Computed values

With HSE06+D3(BJ), we obtain for Ti₄S₅Te₃ (space group P3m1, No. 156) a density of states within about 0.4 eV of the Fermi energy of 0.294 states/eV per atom. With optPBE-vdW, we obtain for Ag₂CdSiTe₄ (space group Ama2, No. 40) a density of states within about 0.4 eV of the Fermi energy of 0.376 states/eV per atom. With r²SCAN, we obtain for Y₄Ge₃ (space group I4̄3d, No. 220) (at 1.5 gigapascals) a density of states within about 0.4 eV of the Fermi energy of 0.401 states/eV per atom. Calculations on SrCu2O3 (space group Pmmn) (-3% uniaxial strain along [001], other dimensions held) with MS1 yield a density of states within about 0.4 eV of the Fermi energy of 0.293 states/eV per atom. With vdW-DF-C09, we obtain for Zr₄HfWN₆ (space group C2/m, No. 12) a density of states within about 0.4 eV of the Fermi energy of 0.325 states/eV per atom. With LDA, we obtain for AgYPo₂ (space group P4/mmm, No. 123) a density of states within about 0.4 eV of the Fermi energy of 0.341 states/eV per atom. With LDA, we obtain for Ag₂Ga₂STe₃ (space group Pm, No. 6) (P1 ordering, 50% unlike pairs) a density of states within about 0.4 eV of the Fermi energy of 0.269 states/eV per atom. Calculations on Ti3Rh5Al4 (space group Pmm2) (on the lattice of Ti3Co5Al4) with LDA yield a density of states within about 0.4 eV of the Fermi energy of 0.557 states/eV per atom. Calculations on Ru₂TaVO₈ (space group Imm2, No. 44) with HSE yield a density of states within about 0.4 eV of the Fermi energy of 0.291 states/eV per atom. With rev-vdW-DF2, we obtain for WV2MoSe8 (space group Cm) (-2.4% biaxial strain in the (100) plane, other dimensions held) a density of states within about 0.4 eV of the Fermi energy of 0.468 states/eV per atom, a strain energy E_s of 16.05 meV atom⁻¹ and an average in-plane stress (σ_xx + σ_yy)/2 (tensile > 0) of -5.645 GPa. Calculations on Ti₄PtNiAl₆ (space group Imm2, No. 44) ((001) biaxial strain, ε = +0.5%) with mBEEF yield a density of states within about 0.4 eV of the Fermi energy of 0.665 states/eV per atom. With AM05, we obtain for FeAg3F7 (space group Cmmm) (+3.6% shear strain between [100] and [001]) a density of states within about 0.4 eV of the Fermi energy of 0.560 states/eV per atom, a spin polarization around the Fermi energy of 32.07 % and a maximum spin magnetic moment on a single atom of 3.996 μB. Calculations on Sc3FeS6 (space group R-3) (no spin) with r²SCAN yield a density of states within about 0.4 eV of the Fermi energy of 0.679 states/eV per atom. With SOGGA11, we obtain for Nb₆Mo₅Ti (space group Immm, No. 71) a density of states within about 0.4 eV of the Fermi energy of 0.890 states/eV per atom. Calculations on MnAl3 (space group P42/mnm) (+1.6% biaxial strain in the (001) plane) with MN15-L yield a density of states within about 0.4 eV of the Fermi energy of 0.303 states/eV per atom, a spin polarization around the Fermi energy of -22.18 % and a maximum spin magnetic moment on a single atom of 1.774 μB. Calculations on Sn7Ge2Si5 (space group R3m) with r²SCAN yield a density of states within about 0.4 eV of the Fermi energy of 0.085 states/eV per atom. With vdW-DF3-opt1, we obtain for Ta₈Nb₂Pd (space group C2/m, No. 12) a density of states within about 0.4 eV of the Fermi energy of 0.985 states/eV per atom. With r²SCAN, we obtain for Pb₃ZrTiRuO₉ (space group Amm2, No. 38) ((100) biaxial strain, ε = +1.2%) a density of states within about 0.4 eV of the Fermi energy of 0.120 states/eV per atom, a spin polarization around the Fermi energy of -90.74 %, a maximum spin magnetic moment on a single atom of 1.216 μB, a strain energy E_s of 2.669 meV atom⁻¹ and an average in-plane stress (σ_xx + σ_yy)/2 (tensile > 0) of 2.598 GPa. Calculations on Y₂Fe₃Al (space group R3̄m, No. 166) with r²SCAN yield a density of states within about 0.4 eV of the Fermi energy of 0.743 states/eV per atom and a maximum spin magnetic moment on a single atom of 2.522 μB. Calculations on USb₂ (space group P4/nmm, No. 129) with HSE yield a density of states within about 0.4 eV of the Fermi energy of 0.314 states/eV per atom and a maximum spin magnetic moment on a single atom of 2.063 μB. In the lab, it shows an ordered moment of 1.9 μB (single crystal, for U, elastic neutron scattering). With HSE, we obtain for Ta₂MnPt₉ (space group P4/mmm, No. 123) (constrained to the Zr₂MnPt₉ lattice) a density of states within about 0.4 eV of the Fermi energy of 0.187 states/eV per atom, a spin polarization around the Fermi energy of 2.13 % and a maximum spin magnetic moment on a single atom of 4.564 μB. Calculations on Ni₁₂AlSb₃ (space group P4/mmm, No. 123) (constrained to the Ni₁₂AlAs₃ lattice) with r²SCAN yield a density of states within about 0.4 eV of the Fermi energy of 0.581 states/eV per atom, an arithmetic mean of the Voigt and Reuss shear moduli of 118.2 GPa, a polycrystalline Young's modulus (Hill) of 312.1 GPa, an elastic stiffness c11 of 415.3 GPa, an elastic stiffness c12 of 231.8 GPa and an elastic stiffness c13 of 230.7 GPa. Calculations on Ti₂Rh₂Co₂ZnAl (space group P4̄m2, No. 115) (P4̄m2 ordering, 67% unlike pairs) with MS-B86bl yield a density of states within about 0.4 eV of the Fermi energy of 0.593 states/eV per atom. Calculations on C₁₂H₁₆Cl₂AuN₄O₈ (space group P1̄, No. 2) with SCAN+rVV10 yield a density of states within about 0.4 eV of the Fermi energy of 0.066 states/eV per atom. Calculations on Ti₃CrCN (space group Amm2, No. 38) (spin spiral, turn angle 120°) with r²SCAN yield a density of states within about 0.4 eV of the Fermi energy of 0.480 states/eV per atom and a maximum spin magnetic moment on a single atom of 1.193 μB. Calculations on mawsonite (Cu₆Fe₂SnS₈) ((001) biaxial strain, ε = +3%) with GGA-PBEsol (remark: not the ground state) yield a density of states within about 0.4 eV of the Fermi energy of 0.471 states/eV per atom, a spin polarization around the Fermi energy of 21.33 %, a maximum spin magnetic moment on a single atom of 2.066 μB, a strain energy E_s of 10.27 meV atom⁻¹ and an average in-plane stress (σ_xx + σ_yy)/2 (tensile > 0) of 3.128 GPa. With HISS, we obtain for Pt₄AuNi₅ (space group P4/mmm, No. 123) (without spin polarization) a density of states within about 0.4 eV of the Fermi energy of 0.981 states/eV per atom. Calculations on W₃TiSe₈ (space group P6̄m2, No. 187) with r²SCAN yield a density of states within about 0.4 eV of the Fermi energy of 0.159 states/eV per atom. With optPBE-vdW, we obtain for BaCaMnCoO5 (space group I4/mmm) (+2% uniaxial strain along [001], other dimensions held) a density of states within about 0.4 eV of the Fermi energy of 0.541 states/eV per atom, a spin polarization around the Fermi energy of -37.80 % and a maximum spin magnetic moment on a single atom of 3.074 μB. Calculations on La₂Co₂SiGeP₂ (space group P2₁/m, No. 11) (collinear AFM, moments changing sign from one (010) plane to the next) with HSE yield a density of states within about 0.4 eV of the Fermi energy of 0.302 states/eV per atom and a maximum spin magnetic moment on a single atom of 1.765 μB. Calculations on Nb5Ga6 (space group Cmmm) with GGA-PBEsol yield a density of states within about 0.4 eV of the Fermi energy of 0.412 states/eV per atom. With HSE, we obtain for Al₅Cd (space group Pmma, No. 51) (remark: doubtful: the k-mesh, or the interpolation on it, may be too coarse) a density of states within about 0.4 eV of the Fermi energy of 0.327 states/eV per atom.